formula, space group, functional, shear modulus G [GPa], elastic modulus [GPa], measured
beta-AgGaO2, -, DFT-r2SCAN, 16, 45, -
tetragonal MgTiGa2, P4/mmm, DFT-r2SCAN, 39, 102, -
rhombohedral CdIn2SnO6, R3, DFT-r2SCAN, 60, 160, -
monoclinic Ba3SbP, P2_1/c, r2SCAN+rVV10, 13, 35, -
rhombohedral Sr3Au2, R-3, DFT-r2SCAN, 11, 30, -
monoclinic In5Sn6, C2/m, r2SCAN+rVV10, 15, 40, -
tetragonal Ti2ON, P4/mmm, DFT-r2SCAN, 146, 367, -
orthorhombic CuAsSe, Pnma, DFT-r2SCAN, 27, 72, -
orthorhombic Mg3Cu2Si2, Pbcm, DFT-r2SCAN, 30, 80, -
alpha-Pb3V2O8, -, DFT-r2SCAN, 22, 56, -
orthorhombic Au2Ga, Cmc2_1, DFT-PBEsol, 36, 98, -
cubic Co7NiSi16, Fm-3m, DFT-PBEsol, 78, 205, -
rhombohedral SrZrN2, R-3m, DFT-r2SCAN, 117, 283, -
rhombohedral RbScS2, R-3m, r2SCAN+rVV10, 34, 85, -
monoclinic SrCa7Hf12O32, Cm, DFT-r2SCAN, 54, 142, -
monoclinic TlHP2O7, P2_1/c, r2SCAN+rVV10, 24, 62, -
B2 ZrCo, -, DFT-r2SCAN, 67, 173, "shear modulus 49.2 GPa (polycrystal, 296 K, ultrasonic), Young's modulus 132 GPa (polycrystal, 296 K, ultrasonic)"
hexagonal Cs2TiGe3O9, P6_3/m, DFT-r2SCAN, 46, 113, -
orthorhombic NbCu, Cmcm, r2SCAN+rVV10, 52, 141, -
cubic Hf2RuOs, Fm-3m, DFT-r2SCAN, 119, 303, -
hexagonal ScMgAu2Si2, P-6m2, DFT-r2SCAN, 59, 151, -
tetragonal Ta4W, I4/m, DFT-PBEsol, 76, 205, "Ta0.8W0.2 (alloy, Im-3m): Young's modulus 269 GPa (polycrystal, powder metallurgy, read from smoothed curve)"
orthorhombic NaCdBi, Pnma, r2SCAN+rVV10, 13, 34, -
rhombohedral K4MgCl6, R-3c, DFT-r2SCAN, 12, 29, -